Computed values

1. orthorhombic MoCoGe (space group #62), (001) slab, 6.9 Å thick: PBEsol specific surface energy 2.61 J/m^2
2. Y2CoZn (space group Fm-3m), (110) surface, 9.6 Å film: r²SCAN density of electronic states g(E) within roughly 0.2 eV on either side of the Fermi level 0.930 states/eV per atom
3. monoclinic Rb2CdZn2S4 (space group #12): PET-OMat-S+D3(BJ) (machine-learned potential) V/N 23.9 A^3/atom
4. paramelaconite (Cu4O3), nitrogen incorporated on the oxygen sublattice (site 1 of 2), doped with 16.7% nitrogen: OFR2 density of electronic states g(E) within roughly 0.4 eV on either side of the Fermi level 0.398 states/eV per atom, total magnetic moment per cell 0.000 μB, highest spin moment of any atom 0.000 μB
5. monoclinic La2PtCuGe4 (space group #5), potassium incorporated on the lanthanum sublattice (next to 4 Cu, 10 Ge and 1 Pt), 1 out of 8: AM05 (remark: doubtful: it includes the strain energy of another functional's geometry) energy of substitution 2.73 eV
6. tetragonal Sr2Zn4InAl3 (space group #115), neutral vacancy on the zinc sublattice (site 2 of 3), supercell size: 30 atoms: r²SCAN+D3(BJ)-ATM density of electronic states g(E) within roughly 0.4 eV on either side of the Fermi level 0.380 states/eV per atom
7. tetragonal TaZn8 (space group #139): r²SCAN a-axis lattice constant 8.205 Å, unit cell dimension c 3.852 Å, mass per unit volume 9.014 g cm⁻³, average nearest-neighbour interatomic distance 2.654 Å, shortest interatomic contact 2.617 Å
8. TiTa8 (space group I4/mmm): vdW-DF density of electronic states g(E) within roughly 0.2 eV on either side of the Fermi level 1.516 states/eV per atom
9. tetragonal NpOs2Si2 (space group #139), (100) slab, 6.2 Å thick: r²SCAN (remark: doubtful: the cell isn't fully relaxed) specific surface energy 2.49 J/m^2
10. cubic Ti4Rh4As3P (space group #215): PBEsol enthalpy of formation -0.93 eV per atom
11. trigonal SrIr2P2 (space group #145), platinum incorporated on the iridium sublattice (site 2 of 2), 1 out of 18: PBEsol energy of substitution 0.30 eV
12. monoclinic Ag2HgGeSTe3 (space group #8), selenium incorporated on the sulfur sublattice, 1 out of 4: N12 (remark: doubtful: it includes the strain energy of another functional's geometry) energy of substitution -0.03 eV
13. orthorhombic Co2Cu5 (space group #71): LDA magnetic moment per atom 0.42 μ_B/atom
14. TiIr, (010) thin film, approximately 8 Å in thickness, {110}-oriented in the parent tetragonal frame, nickel in place of the outermost iridium: PBEsol density of electronic states g(E) within roughly 0.2 eV on either side of the Fermi level 1.501 states/eV per atom
15. orthorhombic ZnGeO3 (space group #62), boron incorporated on the germanium sublattice, doped with 12.5% boron: N12-SX computed largest Eg near the Fermi energy 2.980 eV, computed energy gap between occupied and unoccupied states 2.980 eV, total magnetic moment per cell 1 μB, highest spin moment of any atom 0.500 μB
16. rhombohedral InBiSe2 (space group #166), (10-10) slab, 8.5 Å thick: PBEsol average nearest-neighbour interatomic distance 2.820 Å, separation of the film's two opposite outermost atomic planes 7.479 Å, shortest interatomic contact 2.738 Å
17. tetragonal Gd2O2Te (space group #139): EV93 magnetic moment per atom 2.80 μ_B/atom
18. tetragonal CuHg2GaTe4 (space group #121), nickel incorporated on the copper sublattice, 1 out of 4: r²SCAN+rVV10 energy of substitution 0.49 eV
19. tetragonal MgAu5Al (space group #123), neutral vacancy on the magnesium sublattice, relative to the pure elements, supercell of 28 atoms: PET-OMat-S (machine-learned potential) defect formation energy 1.92 eV
20. A15 Mo3Al (space group #223), palladium incorporated on the aluminum sublattice, 1 out of 8: PBEsol energy of substitution 1.40 eV
21. Y6Al2O (space group Fm-3m), (111) surface, 16.4 Å film: HISS (remark: doubtful: it includes the strain energy of another functional's geometry) specific surface energy 1.08 J/m^2
22. tetragonal Rh8Sn (space group #139), (001) slab, 5.8 Å thick: r²SCAN+D3(BJ) specific surface energy 2.74 J/m^2
23. monoclinic Na2HSI (space group #11), neutral vacancy on the iodine sublattice, supercell size: 40 atoms: r²SCAN average outward displacement of the defect's nearest neighbors -0.057 Å, maximum host-atom displacement 0.115 Å
24. orthorhombic La2Pd3AgP4 (space group #21), copper incorporated on the palladium sublattice (4-fold site), 1 out of 9: PBEsol density of electronic states g(E) within roughly 0.4 eV on either side of the Fermi level 0.324 states/eV per atom
25. hexagonal LaScO3 (space group #187), (11-20) slab, 14.8 Å thick: r²SCAN specific surface energy 1.71 J/m^2
26. BaLa5Sb6 (space group C2/m), K substituting for La (site 3 of 3), 1 in 15: SG4 (remark: doubtful: it includes the strain energy of another functional's geometry) energy of substitution 3.56 eV
27. orthorhombic BeCd2SeTe2 (space group #44), neutral cadmium-on-tellurium antisite defect (next to 4 Cd), supercell size: 30 atoms: PBEsol computed largest Eg near the Fermi energy 1.019 eV, computed energy gap between occupied and unoccupied states 1.019 eV
28. orthorhombic Si2CGe (space group #42), (100) slab, 12.2 Å thick: LDA VBM depth below vacuum 4.96 eV
29. tetragonal Ba2ZrTiO6 (space group #99), neutral vacancy on the barium sublattice, supercell size: 30 atoms: EV93 computed largest Eg near the Fermi energy 2.655 eV, computed energy gap between occupied and unoccupied states 0.000 eV [experiment: undoped Ba2ZrTiO6 (alloy, Pm-3m): band gap = 3.3 eV (diffuse reflectance)]
30. tetragonal GdCrO4 (space group #141), (110) slab, 5.1 Å thick: r²SCAN magnetic moment per atom 1.33 μ_B/atom
31. tetragonal Zr2Ti2PdAu (space group #119): PBEsol enthalpy of formation -0.40 eV per atom
32. monoclinic Zr6Si2O15F (space group #8), long dopant–dopant distance: HSE06 (remark: doubtful: the reference from which the result counts may be unsound) pair interaction energy (negative = attractive) -0.863 eV